Calculated properties

compound; space group; system; method; remark; formation energy [eV/atom]; lab value
HfZr3Si4S4; I4mm; -; DFT (PBE); doubtful: it includes the strain energy of another functional's geometry; -1.2; -
NbSi3C3Sn; P3m1; -; MACE-MPA-0 (machine-learned potential); doubtful: it includes the strain energy of another functional's geometry; 0.0; -
CoMg; P-6m2; -; DFT (PBEsol); -; 0.3; -
Sr2CrSnO6; Fm-3m; -; r2SCAN meta-GGA; -; -2.5; -
MoIrSi; F-43m; -; DFT (PBEsol); -; -0.3; -
TaW; Amm2; -; MACE-MPA-0 (machine-learned potential); -; -0.1; -
Si3P4; P63/m; -; DFT (PBE); -; 0.1; -
NbWV2O8; Cmm2; spins ferromagnetic; DFT (PBEsol); -; -2.4; -
Ca4Ni5As5; Cmcm; -; DFT (PBE); -; -0.7; -
W2SSeTe2; P3m1; -; DFT (PBEsol); doubtful: it includes the strain energy of another functional's geometry; -0.3; -
Cd3HgSe4; Cmmm; -; PET-OMat-S (machine-learned potential); -; -0.4; -
HgP2; P21/c; -; r2SCAN meta-GGA; -; 0.0; -
ZnSnO3 (zinc metastannate); P2/c; -; MACE-MPA-0 (machine-learned potential); -; -1.5; -
Cs2PdF6; Fm-3m; -; r2SCAN meta-GGA; -; -2.4; -
CdSnO3 (cadmium metastannate); C2/m; -; DFT (PBE); -; -1.3; -
CrCoSi6As6; P21; -; DFT (PBE); -; -0.1; -
Cd3HgSTe3; Ima2; -; revPBE+D3; -; -0.3; -
Al2NP; Pmn21; -; PET-OMat-S (machine-learned potential); -; -0.8; -
γ-TiCu; P4/nmm; -; DFT (PBEsol); -; -0.1; formation enthalpy -0.0995 eV/atom (powder, high-temperature calorimetry)
Sb4Se3Te3; C2; -; DFT (PBE); doubtful: it includes the strain energy of another functional's geometry; -0.1; -
TiHf2NbO8; P2; -; DFT (PBE); doubtful: it includes the strain energy of another functional's geometry; -3.1; -
FeNiO2; P3m1; -; revPBE; doubtful: it includes the strain energy of another functional's geometry; -0.5; -
NiAs-type magnesium sulfide; -; -; MACE-MPA-0 (machine-learned potential); -; -1.4; MgS (niningerite, Fm-3m): formation enthalpy -348 kJ/mol (298.15 K)
Ti3Ni2Ga6; Pmmn; -; DFT (PBE); -; -0.4; -
CuScCl2Br2; Cm; -; PET-MAD-S 1.6+D3(BJ) (machine-learned potential); -; -1.7; -
Ge2BiSbTe5; R3m; -; PET-MAD-S 1.6 (machine-learned potential); doubtful: it includes the strain energy of another functional's geometry; -0.1; -
TaNbCo4; F-43m; spins ferromagnetic; DFT (PBEsol); -; -0.2; -
BiSbSe3; C2; -; DFT-LDA; -; -0.2; -
Hf2Zr3O10; I4/mmm; -; MACE-MPA-0 (machine-learned potential); -; -3.5; -
Ti2Si3C3Sn2; R3m; -; DFT-LDA; -; 0.5; -
TiCoCuAg; P4mm; -; DFT (PBEsol); -; 0.0; -
Nb5C2N3; C2/m; -; DFT (PBEsol); -; -1.0; -